{"compound": "ordered Mg3Si0.5Ge1.5", "space_group": "Immm, #71", "method": "SevenNet-l3i5 (machine-learned potential)", "mean atomic volume [A^3/atom]": 19.9}
{"compound": "Sn2Ni3Cu3", "space_group": "Pm, #6", "system": "+2.4% (010) biaxial strain", "method": "PET-MAD-S 1.6 (machine-learned potential)", "mean atomic volume [A^3/atom]": 13.5}
{"compound": "ordered MgSe0.1S0.1Te0.8", "space_group": "C222, #21", "method": "PET-OMat-S (machine-learned potential)", "mean atomic volume [A^3/atom]": 32.4}
{"compound": "LTO CuLa2O4", "lab value": "volume = 13.58 Å³/atom (diffraction)", "method": "PBEsol", "mean atomic volume [A^3/atom]": 13.3}
{"compound": "Sr2AgHgBi2", "space_group": "P3m1", "system": "+0.75% biaxial strain in the (0001) plane", "method": "r2SCAN", "mean atomic volume [A^3/atom]": 32.0}
{"compound": "WOCl2", "space_group": "C2/m, #12", "method": "r2SCAN+rVV10", "mean atomic volume [A^3/atom]": 18.9}
{"compound": "Ga4In3Sb4As3", "space_group": "R3m, #160", "system": "+2.4% (0001) biaxial strain", "method": "r2SCAN", "mean atomic volume [A^3/atom]": 29.9}
{"compound": "MgSn3O4", "space_group": "Amm2, #38", "method": "rVV10", "mean atomic volume [A^3/atom]": 18.5}
{"compound": "C6H12S2", "space_group": "P-1", "system": "at 0.5 GPa", "method": "rVV10", "mean atomic volume [A^3/atom]": 9.4}
{"compound": "SrMoPO2", "space_group": "P4/mmm", "system": "at 4 GPa", "method": "PET-OMat-S (machine-learned potential)", "mean atomic volume [A^3/atom]": 15.9}
{"compound": "Zn2Au4MnTi", "space_group": "P4/mmm, #123", "method": "PBEsol", "mean atomic volume [A^3/atom]": 15.7}
{"compound": "CrV3C4", "space_group": "P4/mmm, #123", "method": "HSE06", "mean atomic volume [A^3/atom]": 8.5}
{"compound": "Ni7Fe2", "space_group": "P-62m, #189", "system": "-2.4% (10-10) biaxial strain", "method": "EAM (force field)", "mean atomic volume [A^3/atom]": 10.6}
{"compound": "MoNaRbF6", "space_group": "P312, #149", "method": "vdW-DF2", "mean atomic volume [A^3/atom]": 19.1}
{"compound": "SnZr2", "space_group": "P6_3/mmc, #194", "method": "PET-MAD-S 1.6 (machine-learned potential)", "mean atomic volume [A^3/atom]": 22.1}
{"compound": "BaZnHgGa2", "space_group": "Imm2", "method": "PET-OMAD-S (machine-learned potential)", "mean atomic volume [A^3/atom]": 22.8}
{"compound": "NaCl-type InP", "system": "-0.5% (001) biaxial strain", "lab value": "unstrained InP (F-43m): volume = 25.03 Å³/atom (diffraction)", "method": "r2SCAN-L", "mean atomic volume [A^3/atom]": 20.7}
{"compound": "Al2Sr3O6", "space_group": "I4/mmm, #139", "method": "SevenNet-0 (machine-learned potential)", "mean atomic volume [A^3/atom]": 13.3}
{"compound": "In3Rh2Ru", "space_group": "I4/mmm, #139", "system": "56% unlike-species pairs, I4/mmm ordering", "method": "PET-MAD-S 1.6 (machine-learned potential)", "mean atomic volume [A^3/atom]": 16.5}
{"compound": "Hf5TaO12", "space_group": "C2/m, #12", "method": "PET-OMat-S (machine-learned potential)", "mean atomic volume [A^3/atom]": 12.6}
{"compound": "D03 GaMn3", "space_group": "Fm-3m, #225", "system": "at 4 GPa", "method": "r2SCAN", "mean atomic volume [A^3/atom]": 12.7}
{"compound": "Ca2MoO4", "space_group": "I4/mmm", "method": "r2SCAN", "mean atomic volume [A^3/atom]": 13.0}
{"compound": "V5MgO12", "space_group": "C2, #5", "method": "PBEsol", "mean atomic volume [A^3/atom]": 13.2}
{"compound": "BaAg2Al", "space_group": "Cmcm", "method": "PBEsol", "mean atomic volume [A^3/atom]": 25.0}